DFT results

[WC] ZrMnCoGe (F-43m) (remark: doubtful: the gap is so narrow that the bands may be crossed or inverted): calculated band gap = 0.04 eV
[HSE06] Cu2InGaSe2S2 (Fmm2): calculated band gap = 1.11 eV [experiment: Cu2InGaSe2S2 (alloy, I-42d): band gap 1.56 eV (nanostructure, 295 K, optical absorption)]